Calculated properties

DFT-PBEsol gives the (100) CoNiGeSi surface (P2$_{1}$) (4.6-Å-thick slab) a calculated VBM–CBM gap of 0.00 eV.
PET-OMat-S (machine-learned potential) predicts that a Zr-on-Nb substitution in A15 Nb$_{3}$Pt (Pm$\bar{3}$n) (1-in-24 replacement) has a substitution energy E$_{sub}$ of -0.11 eV.
DFT-PBE predicts that Sn4GeC3 (P-43m) has a SnC–SnGe mixing energy (F$\bar{4}$3m endmembers as reference) of 221.9 meV/atom.
DFT-PBEsol predicts that a C-on-N substitution in YInN$_{2}$ (R$\bar{3}$m) (1-in-14 replacement) has a cell length a of 3.423 angstrom, a lattice constant c of 15.93 angstrom, an avg. dopant–NN distance (6 neighbors) of 2.399 angstrom and a ΔV$_{atom}$/V$_{atom}$ of 0.747 %.
DFT-PBEsol predicts that a neutral Ni antisite on the B site in lanthanum nickel borocarbide (I4/mmm) (30-atom simulation cell, with respect to the elemental phases) has a formation energy E$_{f}$ of 1.93 eV.
DFT-PBEsol gives the (10-10) surface of Ga3ScAl2N6 (P31m) (9.8 Å film) (remark: doubtful: it includes the strain energy of another functional's geometry) a surface energy per unit area of 2.09 J m-2.
Experiment gives Sc2MnSe4 (Fd-3m) an ordered moment of 3.57 μB (for Mn, 1.25 K, neutron powder diffraction). DFT-HSE06 predicts that spinel Sc$_{2}$MnSe$_{4}$ has a calculated largest gap near E$_{F}$ of 1.449 eV, a calculated HOMO-LUMO energy gap ΔE$_{HL}$ of 1.449 eV and a max. atomic spin moment m$_{s}$ of 4.471 Bohr magnetons.
In experiments on Cs2SnBrI5 (alloy, Fm-3m), the optical gap is 1.38 eV (film, UV-vis-NIR absorption edge). DFT-HSE06 predicts that a neutral Sn vacancy in Cs2SnBrI5 (I4mm) (36-atom cell) has a calculated largest gap near E$_{F}$ of 1.160 eV and a calculated HOMO-LUMO energy gap ΔE$_{HL}$ of 1.160 eV.
PET-OMAD-S (machine-learned potential) predicts that ordered Ta$_{0.5}$Nb$_{1.5}$VC$_{3}$ (C2/m) has a bulk elastic modulus of 278 GPa.
DFT-PBEsol gives the (100) ThCo$_{2}$As$_{2}$ surface (P4/nmm) (4.1-Å-thick slab) an EA of 3.91 eV.
DFT-PBEsol predicts that ZrNbW$_{2}$N$_{4}$ (Pmm2) has an electronic density of states near the Fermi level (within about 0.4 eV) of 0.267 states/eV per atom.
DFT-PBEsol gives a neutral Te antisite on the Ni site in melonite (nickel ditelluride) (27-atom simulation cell) an average outward displacement of the defect's nearest neighbors of 0.280 angstrom and a largest displacement magnitude among host-lattice atoms of 0.281 angstrom.
optB88-vdW gives the (110) disodium tetrasulfide surface (I$\bar{4}$2d) (6.9-Å-thick slab) an EA of 3.37 eV.
PW91 gives the (100) TiSi2-type titanium digermanide surface (5.1-Å-thick slab) (remark: doubtful: it includes the strain energy of another functional's geometry) a surface energy per unit area of 0.89 J m-2.
vdW-DF-cx gives AuSn$_{2}$ (Pbca) an electronic density of states near the Fermi level (within about 0.4 eV) of 0.393 states/eV per atom.
DFT-PBE gives the (110) HfTi$_{2}$N$_{3}$ surface (I4/mmm) (8.7-Å-thick slab) (remark: doubtful: it includes the strain energy of another functional's geometry) a surface energy per unit area of 1.32 J m-2.